Ca3Al2Si2 (Immm): calculated and measured properties

### Volume
| source | value | notes |
|---|---|---|
| PET-OMat-S (machine-learned potential) | 24.63 Å³/atom | calculated |
| MACE-MPA-0 (machine-learned potential) | 24.35 Å³/atom | calculated |
| DFT-PBEsol | 23.78 Å³/atom | calculated |
| DFT-r2SCAN | 24.48 Å³/atom | calculated |
| CHGNet 0.3.0 (machine-learned potential) | 24.29 Å³/atom | calculated |
| r²SCAN+rVV10 | 24.28 Å³/atom | calculated |
| experiment | 23.85 Å³/atom | diffraction |